Formula	Space group	System	lab value	Method	Remark	Result
C<sub>10</sub>H<sub>4</sub>N<sub>2</sub>S<sub>2</sub>	P-1	(010)-plane biaxial strain: +1%, cell clamped out of plane	-	LDA	doubtful	direction-averaged hole mass m<sub>h</sub> (harmonic mean) 2.358 m₀
Ca4Sn2S3O5	Pm	-1% biaxial strain in the (001) plane	-	r2SCAN	doubtful	direction-averaged hole mass m<sub>h</sub> (harmonic mean) 0.852 m₀
CH4N2Se	P21212	at 1 GPa	-	LDA	doubtful	direction-averaged hole mass m<sub>h</sub> (harmonic mean) 1.092 m₀
Bi<sub>2</sub>O<sub>2</sub>Se	I4/mmm	-	hole mass = 0.3 m_e (single crystal, transverse, ARPES)	r2SCAN	doubtful	direction-averaged hole mass m<sub>h</sub> (harmonic mean) 0.595 m₀
SrTa4O11	P6322	-1% uniaxial strain along [1-100]	-	PBEsol	-	direction-averaged hole mass m<sub>h</sub> (harmonic mean) 1.274 m₀; energy relative to the unstrained structure 0.224 meV/atom; longitudinal stress in uniaxial tension (+) or compression (−) -0.588 GPa
RbCrTe<sub>2</sub>O<sub>8</sub>	P-3	-	-	PBEsol	doubtful: the gap is so narrow that the bands may be inverted	direction-averaged hole mass m<sub>h</sub> (harmonic mean) 7.709 m₀
InPS<sub>3</sub>	Immm	-	-	r2SCAN	doubtful	direction-averaged hole mass m<sub>h</sub> (harmonic mean) 0.882 m₀
Cu<sub>2</sub>GaAlO<sub>4</sub>	P-3m1	(0001)-plane biaxial strain: +1.6%, cell clamped out of plane	-	r2SCAN	doubtful: two programs disagree under PBEsol	direction-averaged hole mass m<sub>h</sub> (harmonic mean) 3.987 m₀
MgB<sub>2</sub>GeO<sub>6</sub>	R-3	strained +1.5% in shear between [1-100] and [0001]	-	LDA	-	direction-averaged hole mass m<sub>h</sub> (harmonic mean) 1.528 m₀; energy relative to the unstrained structure 0.483 meV/atom; shear component of the stress tensor 1.205 GPa
C2H5N3S3	Cc	-	-	OFR2	-	direction-averaged hole mass m<sub>h</sub> (harmonic mean) 3.829 m₀
Ca4BiTe2Br	P2	-	-	PBEsol	-	direction-averaged hole mass m<sub>h</sub> (harmonic mean) 0.428 m₀; relative energy E<sub>rel</sub> (reference: I4/mmm ordering) 8.299 meV/atom
NaS	Cmce	-	-	r2SCAN	doubtful: it relaxed to a cell whose proportions differ from the given one's by over 8%	direction-averaged hole mass m<sub>h</sub> (harmonic mean) 1.732 m₀
CH<sub>7</sub>P<sub>7</sub>Se<sub>4</sub>	Pc	-	-	EV93	doubtful	direction-averaged hole mass m<sub>h</sub> (harmonic mean) 1.907 m₀
SnGe<sub>4</sub>S<sub>2</sub>Te<sub>3</sub>	Cm	-	-	PBEsol	doubtful: the gap is so narrow that the bands may be inverted	direction-averaged hole mass m<sub>h</sub> (harmonic mean) 0.085 m₀
MgIn2HfO6	R-3	-1.5% uniaxial strain along [1-100]	-	GLLB-SC	doubtful	direction-averaged hole mass m<sub>h</sub> (harmonic mean) 1.859 m₀
SiC<sub>2</sub>N<sub>4</sub>	Pn-3m	-	-	vdW-DF2	doubtful	direction-averaged hole mass m<sub>h</sub> (harmonic mean) 0.919 m₀